| Formula | Space group | Case | Theory | Remark | Result | measured |
|---|---|---|---|---|---|---|
| C5H10N2O7P2 | P-1, triclinic | external pressure of 2 GPa | r²SCAN+D3(BJ) | - | volume per atom 8 A^3/atom | C5H10N2O7P2 (P-1) at ambient pressure: volume 9.14 Å³/atom (298 K, diffraction) |
| CaLa2O4 | Fd-3m | on the lattice of CaY2O4 | r2SCAN meta-GGA | - | ν_VRH 0.478; speed of sound (longitudinal, polycrystalline) 5.836 km/s; polycrystalline transverse sound velocity 1.206 km/s; elastic-constant Debye temperature TD 163.5 K | - |
| Ba3ZrTi2O9 | Cmmm | at 6 GPa | DFT (PBEsol) | - | volume per atom 13 A^3/atom | - |
| C10H6Br2N4 | P-1, triclinic | - | r²SCAN+D3(BJ) | - | volume per atom 12 A^3/atom | - |
| Ag2ZnAlTe4 (silver zinc aluminum telluride) | Ama2, orthorhombic | - | HSE06 hybrid DFT | - | average DOS within approximately ±0.4 eV of the Fermi level 0.295 states/eV per atom | - |
| Ga2B4N5As | P3m1, trigonal | - | rVV10 | - | average DOS within approximately ±0.4 eV of the Fermi level 0.139 states/eV per atom | - |
| SnSHCl | R3m | - | rVV10 | - | E_form -0.1 eV per atom | - |
| SnAl2SrBa2O9 | P-3m1, trigonal | - | DFT (PBEsol) | - | E_form -2.6 eV per atom | - |
| IrRh2CoAl4 intermetallic | R-3m, rhombohedral | - | HSE06 hybrid DFT | - | average DOS within approximately ±0.2 eV of the Fermi level 0.219 states/eV per atom | - |
| weberite-type TaLa3O7 | Cmcm, orthorhombic | - | r2SCAN meta-GGA | doubtful | electron band mass 1.64 mₑ | - |
| KLaSn2O6 | P4/mmm | +1.2% uniaxial strain along [100] | vdW-DF-cx | doubtful | directionally averaged hole effective mass (harmonic mean) 1.984 mₑ | - |
| Pd6CoAl2 intermetallic | Fmmm, orthorhombic | - | r2SCAN meta-GGA | not the ground state | total magnetic moment per atom 0.2 μ_B/atom | - |
| Sr3PbSn2O9 (strontium lead tin oxide) | P-3m1, trigonal | - | r2SCAN meta-GGA | - | median of the energy distribution of optical transitions 8.218 eV | - |
| RePtS3Se | P3m1 | on the lattice of TaPtS3Se | r²SCAN+rVV10 | - | elastic modulus C44 10.30 GPa; highest spin moment of any atom 0.721 μ_B | - |
| CaAu5Si2 (calcium gold silicide) | Immm, orthorhombic | -0.5% axial strain in the [010] direction | HSE06 hybrid DFT | - | average DOS within approximately ±0.2 eV of the Fermi level 0.255 states/eV per atom | - |
| Na3V2MnO6 | P-1 | - | r2SCAN meta-GGA | - | highest spin moment of any atom 3.840 μ_B | - |
| Zr4NiPt3Ge4 (zirconium nickel platinum germanide) | Pm, monoclinic | +1.5% axial strain in the [010] direction | DFT (PBEsol) | - | volume per atom 17 A^3/atom | - |
| Hf2NbIn | Cmcm | - | r2SCAN meta-GGA | - | compression modulus 122 GPa | - |
| Ti5CrN6 (titanium chromium nitride) | C2/m, monoclinic | - | HSE06 hybrid DFT | not the ground state | total magnetic moment per atom 0.2 μ_B/atom | - |
| Zr2Ti5C3N4 | R3m | - | PET-OMat-S (machine-learned potential) | - | minimum optical phonon frequency ω_min at the Γ point (imaginary modes negative) 88.10 cm-1 | - |
| Zr2Sn2FeCo intermetallic | P42_12, tetragonal | - | MS1 | - | total magnetic moment per atom 0.4 μ_B/atom | - |
| MoTiS2Se2 | P3m1, trigonal | -1.5% axial strain in the [11-20] direction | r²SCAN+D3(BJ) | - | volume per atom 20 A^3/atom | - |
| LaZnSi (lanthanum zinc silicide) | P-6m2, hexagonal | - | DFT (PBEsol) | - | cell length a 4.178 Å; c-axis lattice parameter 4.320 Å; crystallographic density Dx 5.908 g/cm3; nearest-neighbor distance averaged over all atoms 2.688 Å | - |
| Sr2S3 | P-1 | - | DFT (PBEsol) | - | volume per atom 25 A^3/atom | - |